- monoclinic scandium oxide: r2SCAN cell volume per atom 11.2 Å³/atom [experiment: Sc2O3 (Ia-3): volume = 11.89 Å³/atom (296 K, diffraction)]
- In$_2$SeSn (Pmm2): r2SCAN cell volume per atom 33.2 Å³/atom
- Hf$_2$NbS$_5$Te (Cm), -1.5% uniaxial strain along [100]: v2-sregTM calculated VBM–CBM gap 0.00 eV
- Al$_4$CoPt$_2$ (C2/m): PBEsol calculated VBM–CBM gap 0.00 eV